| Formula | Symmetry | Case | Functional | Remark | Result | lab value |
|---|---|---|---|---|---|---|
| BaMn2CmO6 | P4/mmm, tetragonal | - | r2SCAN+U | - | volume per atom 12 Å3/atom | - |
| Li2MnCrO4 | C2/c, monoclinic | - | r²SCAN | - | volume per atom 9 Å3/atom | - |
| Mg4Nb2O9 | P-3c1, trigonal | - | r²SCAN | - | volume per atom 11 Å3/atom | volume = 10.79 Å³/atom (diffraction) |
| Ni3Sb | Pmmn | compare: mixture | RPBE against the same mixture | - | energy above the competing-phase mixture (RPBE) 1 meV atom⁻¹ | - |
| Li4RhH5 | I4/mmm | - | r²SCAN | - | volume per atom 8 Å3/atom | Li4RhH5 (Cmcm): volume = 7.78 Å³/atom (diffraction) |
| KPt2As2 | I4/mmm, tetragonal | spin-unpolarized | r²SCAN | - | theoretical band-gap energy 0.0 eV | - |
| Tl2MnSe4 | I-4, tetragonal | - | r²SCAN | - | total magnetic moment per atom 0.0 μB/atom | - |
| Hf2Ni4Be13 | C2/m, monoclinic | - | r²SCAN | - | ρ 6.38 g/cm3; decomposition energy (negative if stable) 21 meV atom⁻¹; cohesive energy per atom 4.59 eV per atom; density of states at the Fermi level 0.30 per eV per atom | - |
| CsLi2Bi | Pmmn, orthorhombic | - | HSE06 | - | theoretical band-gap energy 0.8 eV | - |
| Li5AlO4 | P-4m2 | - | r²SCAN | - | volume per atom 9 Å3/atom | Li5AlO4 (Pmmn): volume = 9.35 Å³/atom (diffraction) |
| Zr2InN | P6_3/mmc, hexagonal | - | r²SCAN | - | E_form -1.2 eV per atom | - |
| copper(II) bromide (CuBr2) | I-42d, tetragonal | - | r2SCAN+rVV10 | - | volume per atom 27 Å3/atom | CuBr2 (C2/m): volume = 25.58 Å³/atom (293 K, diffraction) |
| CsK4CuO3 | P4/mmm, tetragonal | - | PBE | - | volume per atom 24 Å3/atom | - |
| PrB2 | P6/mmm, hexagonal | - | PBE | - | volume per atom 14 Å3/atom | - |
| Sr2TiReO6 | P4/m, tetragonal | - | r2SCAN+U | - | ρ 6.86 g/cm3; decomposition energy (negative if stable) 14 meV atom⁻¹ | - |
| BeHfN2 | P3m1, trigonal | - | DD-r2SCANH with spin-orbit coupling | - | theoretical band-gap energy 3.4 eV | - |
| ilmenite-type cadmium metagermanate | - | - | r2SCANh | - | total magnetic moment per atom 0.0 μB/atom | - |
| InGaSnCl6 | Pna2_1, orthorhombic | - | HSEsol | - | total magnetic moment per atom 0.0 μB/atom | - |
| YNiAlSi | Cmc2_1, orthorhombic | - | r²SCAN | - | G 60 GPa; tensile modulus 150 GPa | - |
| Ni(ClO2)2Cl2 | C2/m, monoclinic | - | r2SCAN+U | - | total magnetic moment per atom 0.0 μB/atom | - |
| MgTi2O4 | Fd-3m | - | r²SCAN | - | ρ 4.01 g/cm3; density of states at the Fermi level 0.48 per eV per atom | density = 4.05 g/cm³ (spinel, pycnometry) |
| Cd2TcO4 | Pbam, orthorhombic | - | r²SCAN | - | total magnetic moment per atom 0.0 μB/atom | - |
| CsCuFeF6 | P4_1, tetragonal | - | r²SCAN | - | energy by which the lowest altermagnetic ordering is favored over its best non-AM competitor -10.9 meV per magnetic atom; avg. altermagnetic splitting ΔE_avg 0.000 eV; largest altermagnetic splitting between spin-up and spin-down bands 0.00 eV; maximum spin polarization of the current over all directions 0.0 % | - |
| SrYb3O4 | Pm-3m, cubic | - | r²SCAN | - | volume per atom 15 Å3/atom | - |
| LiSrInAs2 | I-4m2, tetragonal | - | HSE06 | - | theoretical band-gap energy 0.7 eV | - |
| Na2AgI4 | P1, triclinic | - | r²SCAN | - | total magnetic moment per atom 0.0 μB/atom | - |
| Li4ZnIrO6 | C2, monoclinic | - | r²SCAN | - | ρ 5.84 g/cm3; cohesive energy per atom 4.32 eV per atom | - |
| Ba3Gd2Th5As10 | R-3m, rhombohedral | - | r2SCAN+rVV10 | - | volume per atom 29 Å3/atom | - |
| MgNiBr4 | R-3m, rhombohedral | - | r2SCAN+rVV10 | the magnetic order is undecided | total magnetic moment per atom 0.3 μB/atom | - |
| Rb(ClO4)Ne | P6_3mc, hexagonal | - | r²SCAN | - | total magnetic moment per atom 0.0 μB/atom | - |
| Rb2CoO3 | Cmcm | - | PBE | - | maximum local magnetic moment 2.47 Bohr magnetons; net magnetization 0.00 T; E(lowest non-FM order) − E(FM) -235 meV per magnetic atom | - |
| Ba2OI2 | Ibam, orthorhombic | - | an optimally tuned hybrid with spin-orbit coupling | - | theoretical band-gap energy 4.6 eV | - |